First-principles data

- hexagonal YCuP (yttrium copper phosphide) [P-6m2, No. 187]: HSE06 elastic constant C13 51.13 GPa, elastic constant C33 176.9 GPa, elastic constant C44 78.16 GPa, Poisson's ratio (Hill average) 0.220, longitudinal speed of sound in a polycrystal 6.115 km/s, transverse speed of sound in a polycrystal 3.665 km/s
- K2CdBr2Cl2 [C2/m], -0.75% biaxial strain in the (001) plane: LDA lowest optical phonon at the zone centre (negative if imaginary) 59.74 cm⁻¹
- trigonal strontium hexafluorozirconate [P312, No. 149]: rev-vdW-DF2 volume 19 Å³/atom
- trigonal Lu3C2 (lutetium carbide) [P-3m1, No. 164]: HSE06 volume 20 Å³/atom
- tetragonal Ca3AlN3 (calcium aluminum nitride) [P4/mmm, No. 123]: HSEsol volume 16 Å³/atom
- η-manganese(II) nitride, (001) plane strained biaxially by -1.5%: HSE06 density of states within about 0.4 eV of the Fermi level 0.158 states/eV per atom, highest zone-centre vibration of the computed cell 634.1 cm⁻¹, largest spin moment on one atom 3.900 μB, energy relative to the unstrained cell 5.226 meV/atom, mean in-plane stress, positive in tension -4.501 GPa; vs experiment: unstrained Mn3N2 (I4/mmm): ordered moment = 3.4 μB (for Mn, 11 K, neutron powder diffraction)
- trigonal CsCdTlCl6 (cesium cadmium thallium chloride) [P312, No. 149], (0001) plane strained biaxially by +0.75%: r²SCAN volume 35 Å³/atom
- orthorhombic ScCoC2 (scandium cobalt carbide) [Amm2, No. 38]: r²SCAN (remark: doubtful) mean Fermi velocity 2.517 10⁵ m/s